compound; symmetry; system; method; result; experiment
hexagonal Ba1 Si2; #191; -; PET-OMAD-S (machine-learned potential); "modulus of rigidity (Hill average) 16.48 GPa; Young's modulus (Voigt–Reuss–Hill average) 44.52 GPa; single-crystal elastic constant C11 63.69 GPa; single-crystal elastic constant C12 55.72 GPa; single-crystal elastic constant C13 30.58 GPa; single-crystal elastic constant C33 86.65 GPa"; -
α-PbO2-type SnO2; Pbcn; -; rigid-ion Morse (force field); average volume per atom 11.8 Å³ per atom; SnO2 (P42/mnm): volume = 11.92 Å³/atom (diffraction)
tetragonal Au1 Pd1 Pt1 Zn1; #123; superlattice period 1 + 1; DFT-PBEsol; "single-crystal elastic constant C33 226.7 GPa; single-crystal elastic constant C44 80.86 GPa; VRH Poisson's ratio 0.381; aggregate compressional wave velocity VP 4.082 km/s; transverse elastic wave velocity in the polycrystal 1.788 km/s; Debye temperature derived from elastic moduli 244.0 K"; -
orthorhombic Al1 Co2 Ga1 Sc1; #65; superlattice period 1 + 1; WC; DOS within ~0.4 eV of EF 0.712 states/eV per atom; -